DFT results

Task: estimate the r²SCAN0 result for Al<sub>5</sub>AsP<sub>2</sub>Sb<sub>2</sub> (No. 160).
Answer: calculated E<sub>gap</sub> 1.79 eV

Q: What does DFT (PBEsol) give for Ga<sub>3</sub>Ge<sub>2</sub>Y<sub>3</sub>Zn (No. 189)?
A: The calculated E<sub>gap</sub> is 0.00 eV.

Task: estimate the HSE06 hybrid DFT result for LiOsSiTa (No. 216).
Answer: calculated E<sub>gap</sub> 1.10 eV

Q: What does HSE06 hybrid DFT give for HgLaMg<sub>2</sub>P<sub>3</sub> (No. 194)?
A: The calculated E<sub>gap</sub> is 0.46 eV.

Q: What does r2SCAN meta-GGA give for Zr2Rh2BiSb (P-4m2)?
A: The calculated E<sub>gap</sub> is 1.21 eV.

Q: What does HSE06 hybrid DFT give for AcCuSO6 (P312)?
A: The calculated E<sub>gap</sub> is 2.47 eV.

Q: What does r²SCAN+rVV10 give for NiAgPb4 (P4/mmm, tetragonal)?
A: The calculated E<sub>gap</sub> is 0.00 eV.

Task: estimate the evGW0@r²SCAN result for B<sub>4</sub>N<sub>3</sub>P (No. 8) (-0.5% biaxial strain in the (001) plane).
Answer: calculated E<sub>gap</sub> 1.97 eV

Q: What does HSE06 hybrid DFT give for ZrNbSb (I4/mmm) (+1% biaxial strain in the (100) plane)?
A: The calculated E<sub>gap</sub> is 0.00 eV.

Q: What does HSE06 hybrid DFT give for B<sub>2</sub>NP (No. 160) (+1.5% biaxial strain in the (0001) plane)?
A: The calculated E<sub>gap</sub> is 1.27 eV.

Q: What does r2SCAN meta-GGA give for BaGeSrZn (No. 38)?
A: The calculated E<sub>gap</sub> is 0.00 eV.

Task: estimate the r2SCAN meta-GGA result for MoPt (No. 187) (on the lattice of MoRu).
Answer: calculated E<sub>gap</sub> 0.00 eV

Task: estimate the HSE06 hybrid DFT result for Cu<sub>2</sub>S<sub>4</sub>SiSn (No. 121).
Answer: calculated E<sub>gap</sub> 1.21 eV

Q: What does DFT-LDA give for Na<sub>2</sub>PtSe<sub>2</sub> (No. 36) (+1.2% uniaxial strain along [010])?
A: The calculated E<sub>gap</sub> is 0.76 eV.

Q: What does r²SCAN+SOC give for Al<sub>2</sub>LaPt<sub>2</sub>Sc (No. 164) (at 8 GPa)?
A: The calculated E<sub>gap</sub> is 0.00 eV.

When unstrained TiO2 (anatase, I41/amd) is measured, the band gap is 3.2 eV.
Q: What does HSE06 hybrid DFT give for anatase titania (+2% biaxial strain in the (100) plane, other dimensions held)?
A: The calculated E<sub>gap</sub> is 3.60 eV.

Task: estimate the HSE06 hybrid DFT result for AlGa<sub>2</sub>In<sub>3</sub>P<sub>6</sub> (No. 115) (on the lattice of In3Ga2AlAs6).
Answer: calculated E<sub>gap</sub> 1.33 eV

Q: What does PBEsol+U give for SSe<sub>4</sub>TeZn<sub>6</sub> (No. 156)?
A: The calculated E<sub>gap</sub> is 0.51 eV.

Q: What does HSE12s give for B<sub>2</sub>S<sub>2</sub>Ti<sub>3</sub>Zr (No. 156)?
A: The calculated E<sub>gap</sub> is 0.00 eV.

Q: What does SOGGA give for Ag<sub>5</sub>W (No. 155)?
A: The calculated E<sub>gap</sub> is 0.00 eV.

Task: estimate the HISS result for AuMgSe<sub>4</sub>Zn<sub>2</sub> (No. 121).
Answer: calculated E<sub>gap</sub> 0.00 eV

Task: estimate the DFT (PBEsol) result for BaCaCl<sub>2</sub>SiSr (No. 44) (remark: doubtful: it relaxed to a cell whose proportions differ from the given one's by over 8%).
Answer: calculated E<sub>gap</sub> 0.00 eV

Measurements on InP (P63mc) find a band gap of 1.42 eV (nanostructure, 300 K, photoluminescence).
Task: estimate the DD-PBE0 result for wurtzite indium(III) phosphide (+1.5% shear strain between [11-20] and [0001]).
Answer: calculated E<sub>gap</sub> 1.23 eV

Q: What does RS-DDH give for AlN<sub>2</sub>Sc (No. 156) (-2.4% biaxial strain in the (0001) plane, other dimensions held)?
A: The calculated E<sub>gap</sub> is 4.34 eV.

Q: What does HSE06 hybrid DFT give for zinc hexafluorotitanate (ZnTiF<sub>6</sub>) (No. 225) (+3% biaxial strain in the (001) plane)?
A: The calculated E<sub>gap</sub> is 6.66 eV.

Q: What does r²SCAN0 give for CdPb<sub>5</sub>S<sub>6</sub> (No. 12)?
A: The calculated E<sub>gap</sub> is 2.19 eV.

Q: What does DD-r²SCANH+SOC give for Be2CdZnO4 (P3m1)?
A: The calculated E<sub>gap</sub> is 2.68 eV.

Experimentally, GaAs (F-43m) has a band gap of 1.42 eV (298 K, direct).
Task: estimate the r²SCANh result for zinc-blende gallium(III) arsenide.
Answer: calculated E<sub>gap</sub> 1.56 eV

Task: estimate the PBEsol+DMFT result for RhSi<sub>6</sub>Sr (No. 123) (on the lattice of SrRhAl6).
Answer: calculated E<sub>gap</sub> 0.00 eV

Task: estimate the r2SCAN meta-GGA result for Mg2ZrO4 (Imma).
Answer: calculated E<sub>gap</sub> 4.41 eV

Q: What does DFT (PBEsol) give for As<sub>4</sub>Ga<sub>3</sub>In<sub>2</sub>Sb (No. 8)?
A: The calculated E<sub>gap</sub> is 0.00 eV.

Q: What does HSEsol+SOC give for Cs3TeO4F (P-43m) (+3% biaxial strain in the (111) plane)?
A: The calculated E<sub>gap</sub> is 4.92 eV.